DFT results

| Formula | Symmetry | Case | Method | Remark | Result | experimental value |
|---|---|---|---|---|---|---|
| Ba₃MnNb₂O₉ | P-3m1, #164 | - | vdW-DF2 | doubtful | computed largest gap near EF 0.839 eV | - |
| KTl | Cmce, #64 | - | HISS | - | computed largest gap near EF 0.435 eV; computed E_gap (HOMO-LUMO) 0.435 eV | - |
| Ga₅Al₂As₃Sb₄ | Imm2, #44 | In_Ga (next to 3 As and 1 Sb), on 1 of 10 sublattice sites | PBEsol0 | - | computed largest gap near EF 1.419 eV; computed E_gap (HOMO-LUMO) 1.419 eV | - |
| Mg₂HgZn₅S₈ | P3m1, #156 | neutral Vac_S (site 2 of 8), supercell of 64 atoms | HSE06 | - | computed largest gap near EF 1.819 eV; computed E_gap (HOMO-LUMO) 1.819 eV | - |
| Sc2InGaN4 | Pmmm | - | rMS-RPBEl | - | computed largest gap near EF 0.468 eV; computed E_gap (HOMO-LUMO) 0.468 eV | - |
| β-GaSe | P6₃/mmc, #194 | Rh_Se, on 1 of 16 sublattice sites | rMS-RPBEl | doubtful: the moment doesn't fit the electron count, so bands are partly filled on this k-mesh | computed largest gap near EF 0.879 eV; computed E_gap (HOMO-LUMO) 0.000 eV | undoped GaSe (P63/mmc): band gap = 2.0 eV |
| LiNbO3-type ZnGeO₃ | - | Hf_Zn, on 1 of 8 sublattice sites | WC | doubtful: the result may owe much to the strain of another method's geometry | computed largest gap near EF 1.830 eV; computed E_gap (HOMO-LUMO) 1.830 eV | - |
| InGaSSe | C2/m, #12 | As_S, on 1 of 6 sublattice sites | r2SCAN+rVV10 | - | computed largest gap near EF 1.099 eV; computed E_gap (HOMO-LUMO) 0.000 eV | - |
| Ag₃Cu₃P₂S₈ | P1, #1 | Au_Ag (site 3 of 3), on 1 of 6 sublattice sites | r2SCAN+rVV10 | - | computed largest gap near EF 1.370 eV; computed E_gap (HOMO-LUMO) 1.370 eV | undoped Ag1.5Cu1.5PS4 (alloy, Pmn21): band gap = 2.37 eV (diffuse reflectance) |
| K₂RuO₂F₄ | C2/m, #12 | neutral Hᵢ, supercell of 36 atoms | HSE06 | - | computed largest gap near EF 2.270 eV; computed E_gap (HOMO-LUMO) 2.270 eV; total spin magnetic moment of the cell 1 μ_B; highest spin magnetic moment among all atomic sites 0.478 μ_B | - |
| NiBiAsO₅ | P-1, #2 | Ag_Ni, on 1 of 4 sublattice sites | HSE06 | - | computed largest gap near EF 2.256 eV; computed E_gap (HOMO-LUMO) 2.256 eV; total spin magnetic moment of the cell 7 μ_B; highest spin magnetic moment among all atomic sites 1.768 μ_B | - |
| Ga₃AlP₃Sb | Amm2, #38 | - | HSE06 | - | computed largest gap near EF 0.831 eV; computed E_gap (HOMO-LUMO) 0.831 eV | - |
| InGa2Al3As6 | R3 | Se substituting for As (site 2 of 4), 1 in 24 | SG4 | - | computed largest gap near EF 0.787 eV; computed E_gap (HOMO-LUMO) 0.000 eV | - |
| LiNbO3-type ZnSnO₃ | R3c, #161 | Be_Zn, on 1 of 8 sublattice sites | HSE12s | - | computed largest gap near EF 3.666 eV; computed E_gap (HOMO-LUMO) 3.666 eV | undoped ZnSnO3 (R3c): band gap = 3.4 eV |
| Ga₆NP₃As₂ | Pm, #6 | Hg_Ga (site 5 of 6), on 1 of 12 sublattice sites | HSE06 | - | computed largest gap near EF 0.688 eV; computed E_gap (HOMO-LUMO) 0.000 eV | - |
| Sr₄TiCoO₈ | Cmmm, #65 | As_O (next to 1 Co), on 1 of 16 sublattice sites | HSE06 | - | computed largest gap near EF 1.875 eV; computed E_gap (HOMO-LUMO) 1.875 eV; total spin magnetic moment of the cell 5 μ_B; highest spin magnetic moment among all atomic sites 3.036 μ_B | - |